Simulation summary

Calculations on a 2D sheet of In4AlGaS6 (in the In4AlGaSe6 lattice) with HSE06@PBE (remark: doubtful) yield an IP of 6.67 eV.
Calculations on cubic SrTiO3 (space group Pm-3m) (-1% uniaxial strain along [001]) with vdW-DF (remark: without LO-TO splitting) yield a highest Γ-point phonon frequency of 516 cm⁻¹. Measurements on unstrained SrTiO3 (cubic perovskite, Pm-3m) find a highest zone-centre phonon of 546 cm⁻¹ (earlier experimental reports).
Calculations on ordered PdGe0.5Si0.5 (space group P2_1) with rev-vdW-DF2 (remark: doubtful: it includes the strain energy of another functional's geometry) yield an enthalpy of formation of -0.37 eV/atom.
Calculations on 2H-AgNiO2 (space group P63/mmc) (on the lattice of AuNiO2) with DFT-PBE yield a net magnetization of 0.23 μB per atom.
Calculations on La2YAlO6 (space group P4/mmm) with SevenNet-0 (machine-learned potential) (remark: without LO-TO splitting) yield a highest Γ-point phonon frequency of 818 cm⁻¹.
With RPBE, we obtain for Au2ZnSnSe4 (space group I-42m) (remark: doubtful) a density of states within about 0.2 eV of the Fermi energy of 0.130 states/eV per atom.
Calculations on 2H-SnS2 (space group P-3m1) with GW (G₀W₀@PBE) yield a calculated band-gap energy of 2.07 eV. Experiment gives it a band gap of 2.2 eV (2H, indirect).
Calculations on La3Al3N2O6 (space group Cm) (uniaxially strained by +2.4% along [001], zero transverse strain) with revPBE yield a calculated band-gap energy of 2.54 eV.
Calculations on TiWGe (space group P-62m) (pressure: 3 GPa) with DFT-r2SCAN yield a relative volume variation of -1.492 %.
Calculations on BaSrRu2O6 (space group Amm2) (+1% [001] uniaxial strain) with PW91 yield a density of states within about 0.2 eV of the Fermi energy of 0.656 states/eV per atom.
With PET-OMAD-S (machine-learned potential), we obtain for Zr2CS MAX phase (+2.4% isotropic strain within the (11-20) plane) a volume per atom of 15.5 Å^3/atom. As measured, unstrained Zr2CS (P63/mmc) has a volume of 15.12 Å³/atom (diffraction).
Calculations on LaAl2Zn2 (space group P-3m1) with DFT-PBE yield a volume per atom of 22.9 Å^3/atom. Measurements on LaAl2Zn2 (I4/mmm) find a volume of 20.29 Å³/atom (diffraction).
Calculations on Al4NAsSb2 (space group R3m) with PET-OMat-S (machine-learned potential) yield a volume per atom of 23.0 Å^3/atom.
Calculations on ordered CdSe0.5Te0.5 (space group P-6m2) (pressure: 4.5 GPa) with DFT-PBE yield a density of states within about 0.2 eV of the Fermi energy of 0.151 states/eV per atom and a ⟨v_F⟩ of 4.095 10⁵ m/s.
Calculations on Mo3Fe3Sn2 (space group R-3m) with DFT-PBEsol yield a net magnetization of 0.65 μB per atom.
Calculations on CuBiBr4 (space group R-3m) with DFT-r2SCAN (remark: doubtful) yield an electron effective mass m* of 0.54 m0.
Calculations on Sr2HfO4 (space group I4/mmm) (in the Sr2TiO4 lattice) with SevenNet-0 (machine-learned potential) yield a lowest ω_opt(Γ) (< 0 if imaginary) of 100.9 cm⁻¹.
Calculations on ZnCdSn2O6 (space group R3) with TASK yield a hole conductivity effective mass (directional harmonic mean) of 2.595 m0.
Calculations on BaBiO3 (space group Pm-3m) with RPBE yield an enthalpy of formation of -1.74 eV/atom.
Calculations on ordered Sc0.75In0.25N (space group C2/c) with DFT-r2SCAN yield an enthalpy of formation of -1.62 eV/atom.
Calculations on In4GaP4As (space group Cm) (+2% (001) biaxial strain, out-of-plane dimension fixed) with HSE06@PBE (remark: doubtful: the k-mesh, or the interpolation on it, may be too coarse) yield a calculated band-gap energy of 0.97 eV.
With SevenNet-l3i5 (machine-learned potential), we obtain for Ga2CO (space group R3m) a lowest ω_opt(Γ) (< 0 if imaginary) of 109.2 cm⁻¹.
Calculations on ordered Ge0.25Si0.75O2 (space group Cmmm) (+1.6% (001) biaxial strain, out-of-plane dimension fixed) with rev-vdW-DF2 yield an electron effective mass m* of 0.39 m0.
With PET-OMat-S (machine-learned potential), we obtain for HgCd2STe2 (space group P3m1) a volume per atom of 33.0 Å^3/atom.